Task: estimate the PET-OMAD-S (machine-learned potential) result for Mo₂Nb₃ZrN₆ in P3m1 (biaxially strained by -1.2% in the (0001) plane).
Answer: energy relative to the unstrained cell 5.501 meV/atom and mean in-plane stress, positive in tension -7.121 GPa

Task: estimate the PET-OMat-S (machine-learned potential) result for SnHgBa₄S₆ in P3̄m1.
Answer: volume 30.0 Å³/atom

Task: estimate the DFT-PBE result for zinc-blende gallium(III) nitride.
Answer: energy relative to the wurtzite structure 5.12 meV/atom

Task: estimate the HSE06@PBE result for a nanosheet of Tl₂O (thallous oxide) (biaxial in-plane strain ε = +1.5%).
Answer: ionization energy 5.32 eV

Q: What does GW (G₀W₀@PBE) give for Janus SnSSe in P3m1 (biaxially strained by +1.2% in the (0001) plane)?
A: The calculated smallest direct gap is 1.589 eV.

Task: estimate the DFT (LDA) result for NbMo₂WSe₈ in P6̄m2.
Answer: density of states within about 0.4 eV of the Fermi level 0.211 states/eV per atom

Q: What does rev-vdW-DF2 give for Cu₂AsCl in P4mm?
A: The volume is 18.8 Å³/atom.

Q: What does PET-MAD-S 1.6 (machine-learned potential) give for AgLi3Se2 in R-3m (remark: without LO-TO splitting)?
A: The top optical phonon is 428 cm-1.

Q: What does DFT-PBEsol give for Al₄NiPt₃ in R3 (+2% [11̄00] uniaxial strain, lateral dimensions fixed)?
A: The mean distance to the nearest neighbour is 2.522 Å, the shortest distance from Pt to its first shell of neighbours is 2.515 Å and the longest distance from Pt to its first shell of neighbours is 3.088 Å.

Task: estimate the DFT-PBEsol result for Cu₂AgGe in F4̄3m (under an applied pressure of 6 GPa).
Answer: density of states within about 0.2 eV of the Fermi level 0.220 states/eV per atom and mean Fermi velocity 10.47 10⁵ m/s

Task: estimate the DFT (LDA) result for InN (indium(III) nitride) in F4̄3m (biaxially strained by -3% in the (001) plane).
Answer: volume 14.8 Å³/atom
In the lab, unstrained InN (P63mc) shows a volume of 15.39 Å³/atom (diffraction).

Task: estimate the DFT-PBEsol result for Cd₇Si in P4/mmm (+1% [001] uniaxial strain, lateral dimensions fixed).
Answer: density of states within about 0.2 eV of the Fermi level 0.355 states/eV per atom and uniaxial stress, positive in tension 0.928 GPa